First-principles data

When zinc-blende BeS [F-43m] is calculated with revTPSS, the calculated smallest direct gap is 5.784 eV.
When GaBP$_{2}$ [#115] is calculated with GLLB-SC, the calculated smallest direct gap is 1.113 eV.
We ran GW (G0W0 from PBE) on Ca$_{2}$Si [#225] and found that its calculated smallest direct gap is 1.133 eV. In the lab, Ca2Si (Pnma) shows a band gap of 0.9 eV (298 K, from conductivity slope or optical absorption edge, not stated which).
We ran GW (G0W0 from PBEsol) on AlAs (ε_[110] = -2.4%, uniaxial) and found that its calculated smallest direct gap is 2.799 eV. Experiment gives unstrained AlAs (F-43m) a smallest direct gap of 3.13 eV (Gamma-Gamma).
We ran DFT-PBE on wurtzite CdS and found that its calculated smallest direct gap is 1.210 eV. As measured, it has a band gap of 2.42 eV (wurtzite, at Γ).
We ran GW (G0W0 from PBE) on 2H-Si ((0001) in-plane biaxial strain of +3%) and found that its calculated smallest direct gap is 1.090 eV. As measured, unstrained Si (Fd-3m) has a smallest direct gap of 3.4 eV (300 K).
We ran DFT-PBEsol on InGaAlP3 [P3m1] (+1.6% uniaxial strain along [0001]) and found that its calculated smallest direct gap is 1.038 eV.
We ran PBE0@PBE on CaC$_{2}$-I (ε_[110] = -1.5%, uniaxial) and found that its calculated smallest direct gap is 4.406 eV.
When matlockite-type BaFBr [#129] is calculated with HSE06@PBE, the calculated smallest direct gap is 5.988 eV. Experimentally, it has a band gap of 8.3 eV (excitation spectrum threshold).
When KTaO3 [Pm-3m] (+1.2% biaxial strain in the (001) plane) is calculated with WC+SOC, the calculated smallest direct gap is 2.469 eV. Measurements on unstrained KTaO3 (Pm-3m) find a smallest direct gap of 4.15 eV (295 K, spectroscopic ellipsometry).
When GaP (at 8 GPa) is calculated with GW (G0W0 from PBE), the calculated smallest direct gap is 3.386 eV. When GaP (F-43m) at ambient pressure is measured, the smallest direct gap is 2.78 eV (E0 end point of the alloy series).
We ran PBEsol+D3 on CaGaSiH [#156] ((0001) in-plane biaxial strain of -3%) and found that its calculated smallest direct gap is 1.366 eV.
When α-cristobalite SiO$_{2}$ [#92] (at 6 GPa) is calculated with DFT-PBEsol, the calculated smallest direct gap is 5.772 eV. In experiments on SiO2 (P42/mnm) at ambient pressure, the optical gap is 8.75 eV (single crystal, 290 K, optical absorption threshold).
When orthorhombic FeSe$_{2}$ ((100) in-plane biaxial strain of +1.2%) is calculated with DFT-PBEsol, the calculated smallest direct gap is 0.899 eV.
When B3 BeSe is calculated with HSE06@PBE, the calculated smallest direct gap is 5.449 eV. Experiment gives it a smallest direct gap of 5.5 eV (zincblende, direct gap at zone centre).
When ZnO [#216] ((111) in-plane biaxial strain of +4.5%) is calculated with HSE06@PBE, the calculated smallest direct gap is 2.172 eV. Experimentally, unstrained ZnO (zinc blende, F-43m) has a band gap of 3.27 eV.
We ran GW (G0W0 from PBE) on half-Heusler HfNiSn ((001) in-plane biaxial strain of +1.2%) and found that its calculated smallest direct gap is 1.792 eV.
We ran GW (G0W0 from PBE) on AlH3 [R-3c] (at 1.5 GPa) and found that its calculated smallest direct gap is 4.888 eV. Measurements on AlH3 (R-3c) at ambient pressure find an optical gap of 3.72 eV (powder, UV-vis diffuse reflectance absorption edge).
When HfNiGe [F-43m] is calculated with HSE03, the calculated smallest direct gap is 1.504 eV.
We ran DFT-PBE on Sr$_{2}$ZnN$_{2}$ [#139] and found that its calculated smallest direct gap is 0.743 eV.
We ran PBE0 on CdTe (ε_[111] = -2%, uniaxial) and found that its calculated smallest direct gap is 2.072 eV. In the lab, unstrained CdTe (sphalerite, F-43m) shows a band gap of 1.5 eV (at Γ).
When zinc-blende SiGe [F-43m] (-2.4% biaxial strain in the (001) plane, other dimensions held) is calculated with DFT (LDA), the calculated smallest direct gap is 2.030 eV.
When YScGaN$_{3}$ [#156] is calculated with GW (G0W0 from PBE), the calculated smallest direct gap is 2.589 eV.
We ran AM05 on YSeH [#187] (uniaxial [11-20] strain of +2.4%, laterally clamped) and found that its calculated smallest direct gap is 1.627 eV.